First-principles data

BiSbSeTe2, two-dimensional structure, in-plane εxx = εyy = +2%; WC; electron affinity: 4.08 eV
Se2Te2Ti5 (C2/m), biaxial ε∥ = -2.4%, (100) plane; PET-OMAD-S (machine-learned potential); volume: 18.3 Å³/atom
BiSb3Se2Te4 (Cm), +2.25% uniaxial strain along [010], other dimensions held; rev-vdW-DF2; energy relative to the unstrained cell: 3.692 meV/atom; uniaxial stress, positive in tension: 1.572 GPa
Mn5FeGe2 (manganese iron germanide) (Amm2); PBEsol; volume: 11.5 Å³/atom
Mo-Pt compound MoPt (Pmma); rSCAN (remark: doubtful: it includes the strain energy of another functional's geometry); formation energy: -0.34 eV/atom
caesium manganese chloride (R-3m), uniaxial strain ε = +3% along [1-100]; PBEsol (remark: not the ground state); lattice constant a: 7.352 Å; lattice constant c: 26.81 Å; density: 3.572 g/cm³; mean distance to the nearest neighbour: 2.714 Å; shortest distance from Mn to its first shell of neighbours: 2.491 Å; longest distance from Mn to its first shell of neighbours: 2.543 Å [experimental value: unstrained CsMnCl3 (CsMnCl3 I (rhombohedral, 9-layer), R-3m): density = 3.49 g/cm³ (X-ray density); unstrained CsMnCl3 (CsMnCl3-I, rhombohedral, R-3m): a = 7.288, c = 27.44 Å]
aurous bromide (P42/ncm), uniaxial strain ε = -2% along [100]; PBE+D3(BJ); volume: 27.2 Å³/atom [experimental value: unstrained AuBr (P42/ncm): volume = 28.02 Å³/atom (diffraction)]
ZrTaSi2 (zirconium tantalum silicide) (Pmc21); PET-OMat-S (machine-learned potential); volume: 16.4 Å³/atom
MoReTe4, sheet; r²SCAN; density of states within about 0.2 eV of the Fermi level: 0.340 states/eV per atom
molybdenum(IV) telluride, two-dimensional structure, in-plane εxx = εyy = +2.4%; PBE; electron affinity: 4.10 eV
In3AlGa2As6 (indium aluminum gallium arsenide) (P31m); r²SCAN; volume: 25.6 Å³/atom
Ba2CoMoO6 (barium cobalt molybdenum oxide) (Fm-3m); PBE (remark: not the ground state); volume: 13.3 Å³/atom [experimental value: volume = 13.22 Å³/atom (diffraction)]
Cs2PbCdCl6 (P4/mmm); HSE06@PBE; calculated band gap: 1.91 eV
WMoO6 (tungsten molybdenum oxide) (P21); PET-OMat-S (machine-learned potential); bulk modulus: 63 GPa
MgPbO2 (magnesium lead oxide) (P4/nmm); PBE; bulk modulus: 38 GPa
rubidium hexaiodoplatinate(IV) (Fm-3m); PBE (remark: doubtful); hole mass (harmonic mean over directions): 0.915 m_e
Ag-Ni-Sn compound Ag3Ni3Sn2 (R3m); PBEsol; density of states within about 0.2 eV of the Fermi level: 0.504 states/eV per atom
rock salt silver monoiodide; HSE06@PBE; calculated smallest direct gap: 3.274 eV [experimental value: AgI (wurtzite, P63mc): band gap = 2.8 eV (300 K)]
Sc2O3 (R3m), at 4 GPa; r²SCAN; enthalpy relative to the R-3c structure: 126.7 meV/atom
SnSiGe2 (I-42d), -1% uniaxial strain along [001]; PET-MAD-S 1.6 (machine-learned potential); volume: 24.6 Å³/atom
hcp yttrium (P63/mmc); r²SCAN (remark: without LO-TO splitting); highest zone-center phonon: 159 cm-1
alpha-anhydrous zinc sulfate; HSE03; calculated band gap: 5.56 eV
BiGa4P3 (P-4m2); rev-vdW-DF2 (remark: doubtful); density of states within about 0.2 eV of the Fermi level: 0.043 states/eV per atom
CdS5SeZn5 (P3m1), (11-20)-plane biaxial strain: +2%, cell clamped out of plane; HSE06@PBE; calculated band gap: 1.98 eV
In4P2AsSb (Pmm2); PBEsol; lattice constant a: 4.301 Å; lattice constant b: 8.626 Å; lattice constant c: 6.092 Å; density: 5.274 g/cm³; mean distance to the nearest neighbour: 2.608 Å
MnNiO2 (manganese nickel oxide) (Fd-3m); PBE (remark: not the ground state; doubtful); density of states within about 0.4 eV of the Fermi level: 1.064 states/eV per atom; spin polarisation near the Fermi level: -18.00 %; largest spin moment on one atom: 3.827 μB
rock-salt SrTe (Fm-3m); GW (G₀W₀@PBE); calculated band gap: 2.90 eV [experimental value: smallest direct gap = 3.6 eV (optical spectroscopy)]
Al3In2NP4 (Cm), (010)-plane biaxial strain: +2%, cell clamped out of plane; MACE-MPA-0 (machine-learned potential); energy relative to the unstrained cell: 10.38 meV/atom; mean in-plane stress, positive in tension: 3.954 GPa
K3Ni2F9 (potassium nickel fluoride) (P63/mmc); PBE+U; lattice constant a: 5.850 Å; lattice constant c: 14.37 Å
CoNi4Cu5 (P-6m2), at 5 GPa; PBE; calculated band gap: 0.00 eV
Al2AsGa2N3 (P3m1); PET-OMat-S (machine-learned potential); formation energy: -0.61 eV/atom
Sn3Ge3N8 (Pm), -2.25% biaxial strain in the (001) plane, other dimensions held; PBEsol; mean in-plane stress, positive in tension: -5.880 GPa